ilmenite-type NiTiO3; r2SCAN+U; volume per atom 10.1 A^3/atom [measured: volume = 10.11 Å³/atom (diffraction)]
KCu9 (P-3); r2SCAN+rVV10; volume per atom 16.5 A^3/atom
Y4Zr3Nb4C8 (C2/m); r2SCAN meta-GGA; volume per atom 16.3 A^3/atom
Mg3Nb2O8 (P2_1/c); r2SCAN meta-GGA; volume per atom 14.2 A^3/atom